DFT results

We ran r2SCAN on trigonal intermetallic Mg6Pd2Cu (space group P-3m1, no. 164) and found that its density is 4.477 g/cm3, its ⟨dNN⟩ is 2.677 Å, its unit cell dimension a is 4.589 Å, its c is 8.586 Å and its mean distance between the copper site and the 8 closest atoms is 2.707 Å. We ran r2SCAN on Ta2TiN3 (space group P63/mmc) and found that its density is 11.97 g/cm3, its ⟨dNN⟩ is 2.188 Å, its unit cell dimension a is 2.915 Å, its c is 17.03 Å and its mean distance between the titanium site and the 6 closest atoms is 2.155 Å. We ran r2SCAN on cubic intermetallic ZrTiZn4 (space group F-43m, no. 216) (+0.75% (001) biaxial strain) and found that its density is 6.994 g/cm3, its ⟨dNN⟩ is 2.697 Å, its min. Ti–1NN distance is 2.982 Å, its longest Ti–neighbour distance in the first coordination sphere is 3.138 Å and its strain along the (001) plane normal is -0.497 %. We ran r2SCAN on tetragonal La4Ti2MgZnN2 (space group I4/mmm, no. 139) and found that its density is 5.529 g/cm3, its ⟨dNN⟩ is 2.545 Å, its unit cell dimension a is 7.587 Å, its c is 8.025 Å and its mean distance between the lanthanum site and the 2 closest atoms is 2.682 Å. We ran r2SCAN on tetragonal Cu2HgSiS4 (space group I-42m, no. 121) and found that its density is 5.232 g/cm3, its ⟨dNN⟩ is 2.240 Å, its unit cell dimension a is 5.467 Å, its c is 10.28 Å and its mean distance between the silicon site and the 4 closest atoms is 2.148 Å. Experiment gives Cu2HgSiS4 (orthorhombic, Pmn21) a density of 5.2271 g/cm³ (X-ray density). We ran r2SCAN on Mn8C3N (space group C2/m) and found that its density is 6.487 g/cm3, its ⟨dNN⟩ is 1.957 Å, its unit cell dimension a is 9.055 Å, its lattice parameter b is 5.794 Å, its c is 6.558 Å and its ∠(a, c) of the conventional cell is 133.3 degrees. When tetragonal intermetallic Ta3TiRh4 (space group I4/mmm, no. 139) is calculated with r2SCAN, the density is 13.49 g/cm3, the ⟨dNN⟩ is 2.761 Å, the unit cell dimension a is 5.743 Å, the c is 7.481 Å and the mean distance between the titanium site and the 12 closest atoms is 2.798 Å. When hexagonal lanthanum yttrium lutetium oxide La2YLuO6 (space group P-6m2, no. 187) is calculated with r2SCAN, the density is 5.208 g/cm3, the ⟨dNN⟩ is 2.312 Å, the unit cell dimension a is 6.129 Å, the c is 6.250 Å, the mean nearest-neighbour (NN) distance of yttrium for a coordination number of 6 is 2.300 Å and the mean nearest-neighbour (NN) distance of lutetium for a coordination number of 6 is 2.278 Å. We ran r2SCAN on orthorhombic CdMgSSe (space group Pmm2, no. 25) and found that its density is 4.002 g/cm3, its ⟨dNN⟩ is 2.515 Å, its unit cell dimension a is 4.175 Å, its lattice parameter b is 4.194 Å, its c is 5.870 Å and its mean distance between the magnesium site and the 4 closest atoms is 2.516 Å. We ran r2SCAN on trigonal lithium lutetium scandium selenide Li3Lu2ScSe6 (space group P-31m, no. 162) and found that its density is 5.654 g/cm3, its ⟨dNN⟩ is 2.765 Å, its unit cell dimension a is 6.757 Å, its c is 6.608 Å and its mean distance between the selenium site and the 6 closest atoms is 2.794 Å. We ran r2SCAN on marcasite-type OsSb2 and found that its density is 11.08 g/cm3, its ⟨dNN⟩ is 2.644 Å, its unit cell dimension a is 5.967 Å, its lattice parameter b is 6.721 Å, its c is 3.243 Å and its mean distance between the osmium site and the 6 closest atoms is 2.661 Å. In the lab, OsSb2 (Pnnm) shows a density of 11.45 g/cm³ (loellingite) and a = 5.912, c = 3.196 Å (on the paper's own axes). When ZrMnPt (space group P4/nmm) is calculated with r2SCAN (remark: not the ground state), the density is 10.58 g/cm3, the ⟨dNN⟩ is 2.784 Å, the unit cell dimension a is 3.383 Å, the c is 9.357 Å and the mean distance between the manganese site and the 14 closest atoms is 2.971 Å.